Computed values

formula & space group & system & lab value & functional & result \\
\hline
Cd2SbAs2Cl & C2/c & - & - & HSE06, with r2SCAN's spin-orbit correction & calculated band gap in the cell 1.72 eV \\
Na6Ca3U2O12 & C2 & - & - & r2SCAN & density 4.72 g/cm³; energy above competing phases 37 meV/atom; cohesive energy 5.29 eV/atom \\
MnCu$_3$ & Pm$\bar{3}$m & - & - & r2SCAN & shear modulus 53 GPa; Young's modulus 142 GPa \\
MgNiAs$_2$O$_6$ & P1 & double counting: following, bands: r2scan, kelvin: 600 & - & r2SCAN+DMFT at 600 K, paramagnetic & gap of the paramagnet by DMFT 4.7 eV; paramagnet's largest lasting local moment along one axis by DMFT 1.88 μB; largest instantaneous local moment along one axis by DMFT 1.91 μB \\
CoTi$_2$S$_4$ & C2/m & - & - & r2SCAN & density 4.12 g/cm³; energy above competing phases -4 meV/atom; cohesive energy 5.04 eV/atom; states at Fermi level 0.38 per eV per atom \\
Hf$_3$TiC$_4$ & Pm$\bar{3}$m & - & - & r2SCAN & volume 12.0 Å³ per atom \\
cubic lithium iodide & - & - & - & r2SCAN & relative energy of the zinc-blende form -22 meV per atom \\
BaMnSnS$_4$ & Fdd2 & - & volume 26.95 Å³/atom (diffraction) & r2SCAN+rVV10 & volume 27.0 Å³ per atom \\
KNa7Al8Si8O32 & P1 & - & - & r2SCAN & energy of formation -2.98 eV per atom \\
MgSnN2 & Pna21 & - & - & r2SCAN & density 5.10 g/cm³; energy above competing phases -111 meV/atom; cohesive energy 4.14 eV/atom \\
Fe$_3$Pd$_{13}$ & P4/mmm & - & - & r2SCAN & energy of formation -0.13 eV per atom \\
CuCd2GaTe4 & I-42m & - & - & r2SCAN & density 5.79 g/cm³; energy above competing phases 25 meV/atom; cohesive energy 2.68 eV/atom \\
Rb$_2$CoF$_4$ & I4/mmm & - & - & r2SCAN & largest atomic moment 2.58 μB; magnetisation 0.00 T; lead of parallel spins over the best other order -50 meV per magnetic atom \\
Sr4FeIrO8 & Cmmm & - & - & r2SCAN & shear modulus 57 GPa; Young's modulus 148 GPa \\
FeCo2Sn3 & Pmma & (212) surface & - & r2SCAN & surface energy 1.10 J/m² \\
Mg$_2$CdO$_3$ & P$\bar{3}$m1 & - & - & r2SCAN & net moment 0.00 μB per atom \\
Ca$_4$NH$_5$ & R$\bar{3}$m & - & - & r2SCAN+rVV10 & net moment 0.00 μB per atom \\
Mg$_2$WO$_5$ & Cmcm & - & - & AFQMC on cohesion (with the RPA's size correction) & cohesive energy by AFQMC 5.79 eV per atom; share of the cohesive energy that comes from correlation 40 % \\
Sc$_3$GeN$_2$ & P6$_3$/mmc & (10$\bar{1}$0) surface plane & - & r2SCAN+rVV10 & work function 3.01 eV \\
AgCuGa$_2$Te$_2$Se$_2$ & C2 & (1 2 0) surface plane & - & r2SCAN+rVV10 & surface energy 0.49 J/m² \\
Ti2NbSi & P42/n & - & - & r2SCAN & density 5.50 g/cm³; energy above competing phases -3 meV/atom; cohesive energy 5.66 eV/atom; states at Fermi level 0.78 per eV per atom \\
Zn$_4$Se$_3$S & I$\bar{4}$2m & reaction: release_Se & - & the RPA on a reaction (on r2SCAN's orbitals) & energy to give off solid Se by the RPA 1.81 eV per Se atom \\
Ti$_4$NbC$_4$ & I4/m & - & - & r2SCAN & shear modulus 159 GPa; Young's modulus 385 GPa \\
In$_5$As$_3$S$_3$ & Cm & - & - & the RPA on the bulk modulus (on r2SCAN's orbitals) & bulk modulus by the RPA 39.1 GPa \\